Compound, Symmetry, System, Method, Result, expt.
Fe2SiO4, Pnma, "u: 9.4, double counting: following, bands: pbesol, kelvin: 600", PBEsol+DMFT at 600 K with U = 9.4 eV, magnetic-ion contribution to the states at the poorer edge of the DMFT gap (0 if there is no gap or a wide band sets it) 0.00 %, -
sodium zinc oxide (Na2ZnO2), "P2_1/c, No. 14", -, r2SCAN, volume per atom 12.9 A^3/atom, -
L11 CuNi, -, -, PBEsol with the coupling to phonons, electronic heat capacity coefficient γ_el 3.94 mJ/(mol K²), -
strontium tin sulfide (Sr2SnS4), "Ama2, No. 40", -, r2SCAN, volume per atom 27.3 A^3/atom, volume 26.61 Å³/atom (diffraction)
Rb2CoPd2S4, C2/m, -, HSE06, volume per atom 24.9 A^3/atom, -
pyrochlore Ir2Ca2O7, -, compare: mixture, LDA, volume in the local-density approximation 11.55 A^3/atom; LDA-calculated formation enthalpy ΔH_f at 0 K -1.994 eV atom⁻¹; maximum local magnetic moment (LDA) 0.11 Bohr magnetons, -
strontium vanadium oxide (SrV3O9), "C222_1, No. 20", -, r²SCAN+U, calculated band gap 0.78 eV, -
hafnium zinc boride (Hf2ZnB2), "Cmmm, No. 65", -, r2SCAN, volume per atom 13.0 A^3/atom, -
cesium lithium yttrium sulfide (CsLiY2S4), "Cmcm, No. 63", -, r²SCAN+rVV10, ΔE_f -2.14 eV atom⁻¹, -
Sr-Ca-Pb compound SrCaPb, "Pnma, No. 62", -, HSE06, calculated band gap 0.65 eV, -
barium sulfide (Ba2S3), "I4_1md, No. 109", -, r²SCAN+rVV10, D_calc 4.33 g/cm³; signed distance to the hull of all other phases (positive above) 39 meV/atom; cohesive energy 4.69 eV atom⁻¹, "density 4.13 g/cm³ (single crystal, X-ray density, X-ray diffraction)"
zinc manganese chromium selenide (Zn3MnCr8Se16), "R3m, No. 160", -, r2SCAN, site magnetic moment (max.) 4.20 Bohr magnetons; μ_0M_s 0.57 T; magnetic energy difference ΔE = E_other − E_FM (lowest-energy other order) 3 meV per magnetic atom, -